DFT results

chalcopyrite GaAgS2
functional: r2SCAN meta-GGA
ordinary refractive index: 2.520
refractive index n_c (E ∥ c): 2.460
experiment: refractive index = 2.3486 (at 10500 nm, in the basal plane, prism), refractive index = 2.507 (tetragonal (-42m), at 633 nm, along c)

Bi2Ge3Te6 (No. 166)
functional: r2SCAN + spin-orbit coupling
remark: The undoped crystal's own electrons and holes change the coefficient by 10 μV/K or more up to 10¹⁸ per cm³ at 300 K, up to 10²⁰ at 600 K and up to 10²⁰ at 900 K, and the second set's often at heavier doping and lower temperature too. Those values hang on the gap, and on giving electrons and holes the same relaxation time. r2SCAN usually makes a gap too narrow. HSE06 gives these bands a gap of 0.18 eV
equilibrium electron-hole pair density of the undoped crystal at 300 K: 1.1e+18 cm^-3
equilibrium electron-hole pair density of the undoped crystal at 600 K: 1.4e+19 cm^-3
equilibrium electron-hole pair density of the undoped crystal at 900 K: 4.4e+19 cm^-3